At the r2SCAN meta-GGA level, Sc₄HfTiIn₆ (I4/mmm) ((001) biaxial strain, ε∥ = +2.25%, ε⊥ = 0) shows an average nearest-neighbour interatomic distance of 3.140 Å, a min. Hf–1NN distance of 3.106 Å and a longest center-to-vertex distance in the Hf coordination polyhedron of 3.204 Å. According to r2SCAN meta-GGA, Y₂MnFe₃Al₄C₂ (Fmmm) has a cell volume per atom of 13.7 Å³/atom. According to DFT (PBEsol), beta-MoSi2 (P6222) (-1.2% biaxial strain in the (10-10) plane) has a cell volume per atom of 13.0 Å³/atom. In experiments on unstrained MoSi2 (I4/mmm), the volume is 13.42 Å³/atom (diffraction). At the DFT (PBEsol) level, Ga5NP3As (Imm2) shows a computed band gap of 0.46 eV. According to SCAN+rVV10, CaZnAl (Imma) has an E_f of -0.34 eV atom⁻¹. At the r2SCAN meta-GGA level, SrCaAu2Sn2 (P-3m1) shows a ρ of 8.230 g/cc, an average nearest-neighbour interatomic distance of 2.966 Å, a unit-cell edge length a of 4.802 Å, a unit cell dimension c of 7.668 Å and a mean bond length between the Sn site and its 3 nearest neighbours of 2.775 Å. At the mBEEF level, ZrMoV4 (F-43m) shows a mean density of states in a window of roughly ±0.2 eV centred on EF of 1.381 states/eV per atom. According to r2SCAN meta-GGA, AlB2-type scandium diboride has a mean density of states in a window of roughly ±0.4 eV centred on EF of 0.273 states/eV per atom, a Hill-averaged shear modulus GH of 202.2 GPa, a Hill-averaged Young's modulus of 451.5 GPa, a C11 of 509.5 GPa, a C12 of 48.66 GPa and a C13 of 65.64 GPa. When ScB2 (P6/mmm) is measured, the Young's modulus is 480 GPa (experiment quoted from Levchenko et al.). At the MACE-MPA-0 (machine-learned potential) level, Na3Nb2BiO9 (P-3m1) (remark: without LO-TO splitting) shows a highest-frequency Γ mode without LO–TO splitting of 853 1/cm. According to HSE06 hybrid DFT, epsilon1-copper germanide (Pmmn) (biaxially strained by +1.5% in the (001) plane) has a cell volume per atom of 12.9 Å³/atom. At the rVV10 level, C2FNO (P-1) shows a frequency of the lowest Γ-point optical mode (negative values denote imaginary frequencies) of 47.12 1/cm. According to PET-OMAD-S (machine-learned potential), magnesium oxide (P6₃/m) has a bulk modulus B0 of 93 GPa. In the lab, MgO (Fm-3m) shows a bulk modulus of 160.3 GPa (isothermal). According to r2SCAN-L, BeAuVO4 (I-4) has a computed band gap of 1.17 eV. At the DFT (PBEsol) level, IrSb₂ (Fm-3m) shows a cell volume per atom of 22.0 Å³/atom. At the rev-vdW-DF2 level, PtIr₂Cu₃ (P-6m2) shows a mean density of states in a window of roughly ±0.2 eV centred on EF of 1.095 states/eV per atom. At the DFT (PBEsol) level, CaCu4Tl (F-43m) shows a mean density of states in a window of roughly ±0.2 eV centred on EF of 0.483 states/eV per atom, a Hill-averaged shear modulus GH of 42.29 GPa, a Hill-averaged Young's modulus of 110.7 GPa, a C11 of 140.7 GPa, a C12 of 74.41 GPa and a C44 of 49.79 GPa. According to HSE06+D3(BJ), AuSeCl (P-1) (keeping the AuSCl lattice) has a computed Eg^dir of 1.357 eV. According to HSE06 hybrid DFT, Sc2NiTl (P4/mmm) has a bulk modulus B0 of 86 GPa. At the r2SCAN meta-GGA level, Ti₂RhPtGa₂ (P-6m2) (remark: without LO-TO splitting) shows a highest-frequency Γ mode without LO–TO splitting of 303 1/cm. According to optB88-vdW, Mg2GeO4 (Fd-3m) has a cell volume per atom of 10.4 Å³/atom. Measurements on it find a volume of 10.01 Å³/atom (diffraction). According to DFT-LDA, Z-phase TaCrN has a cell volume per atom of 10.6 Å³/atom. At the DFT-LDA level, TiSnSe₄ (C2/m) (biaxially strained by +1.2% in the (100) plane) shows a cell volume per atom of 22.8 Å³/atom. At the mBJ level, Al₂VAsO₈ (F-43m) shows a hole effective mass (harmonic mean over directions) of 1.966 mₑ. At the N12 level, β-cristobalite silica (I-42d) (+4.5% shear, axes [110] and [001]) shows a strain energy per atom of 3.421 meV per atom and a stress in shear of 2.071 GPa.